Simulation summary

According to optB86b-vdW, a (100) slab of CaMgGe (space group Pnma) (18.5-Å-thick slab) has an electron affinity of 2.33 eV. According to PBEsol, a (010) slab of RbSb (space group P2₁/c) (17.9-Å-thick slab) has a work function φ of 3.00 eV. At the r²SCAN level, the (11-20) surface of RbAlSbH (space group R3m) (4.4 Å film) shows a calculated band gap of 1.97 eV. At the HSE06 level, the (100) surface of SrMg2O3 (space group Immm) (5.0 Å film) shows an average nearest-neighbour interatomic distance of 2.057 Å, a slab thickness between the outermost nuclei of 3.632 Å and a shortest nearest-neighbor distance of 1.914 Å. According to r²SCAN0, Cu₂ZnIn₂Se₄S (space group Cm) has a calculated band gap of 1.64 eV. According to r²SCAN+D3(BJ), a two-dimensional crystal of Nb₂CSTe (space group P3m1) (thickness of 2 layers) has a cleaving energy of 0.64 J/m^2. According to PBEsol, a (11-20) slab of CaLaPt₄In₂ (space group P-6m2) (6.9-Å-thick slab) has a surface energy γ of 1.12 J/m^2. At the SCAN level, the point defect Ta(Ti) in orthorhombic calcium titanate (space group Pnma) (dopant: Ta, 25%) (remark: doubtful) shows a M_tot per cell of 0.243 μ_B and a largest on-site spin moment of 0.074 μ_B. At the PET-OMat-S (machine-learned potential) level, Pb6Se5Te (space group C2/m) (remark: without LO-TO splitting) shows a highest-frequency Γ mode without LO–TO splitting of 131 cm⁻¹. At the r²SCAN level, the point defect K(Sr) in orthorhombic perovskite strontium hafnate (space group Pnma) (sublattice concentration 1/8) shows a calculated max. energy gap near E_F of 4.705 eV and a calculated energy of the lowest unoccupied state relative to the highest occupied state of 0.000 eV. When SrHfO3 (Pnma) is measured, the band gap is 6.1 eV (film, spectroscopic ellipsometry). According to PBEsol, Li4Ga4S4TeSe3 (space group P1) has a reciprocal of the direction-averaged inverse hole effective mass of 0.543 m₀ and a ΔH_mix relative to LiGaSTe (Cc) and LiGaSSe (Cc) of 4.205 meV atom⁻¹. At the AM05 level, Nb₃CN₂ (space group Immm) shows a density of states within about 0.2 eV of the Fermi energy of 0.371 states/eV per atom. At the HSE06 level, a (010) film of Sc2PtPdGa4 (about 8 Å thick (on the ordered crystal's own axes), with Sn for the outermost Ga) shows a work function φ of 4.14 eV. At the rVV10 level, a two-dimensional crystal of MoReSe₄ (space group Pmmn) (thickness of 2 layers) shows a work function φ of 4.41 eV. At the PBEsol level, Y₂ZrN₃ (space group P-3m1) shows a lowest q = 0 optical phonon frequency ν_opt (minus sign if imaginary) of 134.2 cm⁻¹. According to HSEsol, a (10-11) thin film of Na₂Li₂PbSb₂ (thickness ≈ 8 Å, indices referred to the ordered cell, Ag substituted for the outermost Li) has a calculated band gap of 0.63 eV. At the MS1 level, the neutral point defect V(Al) (site 3 of 6) in GaAl₆P₆As (space group R3m) (calculated in a cell of 42 atoms) shows a M_tot per cell of 3 μ_B and a largest on-site spin moment of 0.312 μ_B. At the r²SCAN+SOC level, Ca6Pd5 (space group C2/m) shows a density of states within about 0.4 eV of the Fermi energy of 0.363 states/eV per atom. At the HSEsol level, a (110) slab of Y₂ZrAs₃ (space group I4/mmm) (8.4-Å-thick slab) (remark: doubtful: it includes the strain energy of another functional's geometry) shows a surface energy γ of 0.76 J/m^2. According to CHGNet 0.3.0 (machine-learned potential), a (010) slab of Ca₃Al₂Si₂ (space group Immm) (11.1-Å-thick slab) has a surface energy γ of 0.57 J/m^2. At the r²SCAN+SOC level, Sc₅PtPd₂ (space group Fmmm) shows a density of states within about 0.4 eV of the Fermi energy of 1.011 states/eV per atom. At the r²SCAN level, a (110) thin film of Cs₂RbScF₆ (thickness ≈ 13 Å, indices referred to the ordered cell, H substituted for the outermost F) shows an electron affinity of 1.07 eV. At the LDA level, Hg2Zn3Se5 (space group Cm) shows a calculated energy of the lowest unoccupied state relative to the highest occupied state of 0.026 eV. According to r²SCAN, the neutral point defect Sc(Sb) in Sc₁₀Ga₃Sb₃ (space group P-62m) (calculated in a cell of 32 atoms) has a density of states within about 0.4 eV of the Fermi energy of 0.812 states/eV per atom.